Simulation summary

PBE+D3(BJ) run on VMoS₃Se (P3m1, No. 156) finished: magnetic moment = 0.14 μB per atom
r2SCAN run on Fe₃Cu₄In (Pmmm, No. 47) finished: magnetic moment = 1.03 μB per atom
WC run on WMnB₈ (P2/m, No. 10) finished: magnetic moment = 0.06 μB per atom
LDA run on EuMg2Bi2 (P-3m1), +2.4% biaxial strain in the (0001) plane finished: magnetic moment = 1.40 μB per atom; vs measured: unstrained EuMg2Bi2 (trigonal CaAl2Si2-type, P-3m1): saturation moment per atom = 1.36 μB (single crystal, 2 K, SQUID magnetometry)
r2SCAN run on ScVHg (I4mm, No. 107) (remark: not the ground state) finished: magnetic moment = 0.33 μB per atom
WC+U run on NaY₂FeO₆ (R3̄, No. 148) finished: magnetic moment = 0.30 μB per atom
PBE run on L10 NiPd (P4/mmm, No. 123) finished: magnetic moment = 0.52 μB per atom
r2SCAN run on cubic BaFeO3 (Pm-3m) finished: magnetic moment = 0.80 μB per atom; vs measured: saturation moment per atom = 0.7 μB (cubic perovskite, powder, in a saturating field, magnetisation)
r2SCAN run on CoIr₂ (P3̄m1, No. 164), (0001) in-plane biaxial strain of +3%, no out-of-plane cell relaxation finished: magnetic moment = 0.64 μB per atom
PBE run on MnFeNi (Fmm2, No. 42) finished: magnetic moment = 0.00 μB per atom
PBEsol run on FePtNi₂ (R3̄m, No. 166) finished: magnetic moment = 1.06 μB per atom
rSCAN run on face-centered cubic cobalt metal finished: magnetic moment = 1.83 μB per atom; vs measured: saturation moment per atom = 1.7 μB (close-packed cubic)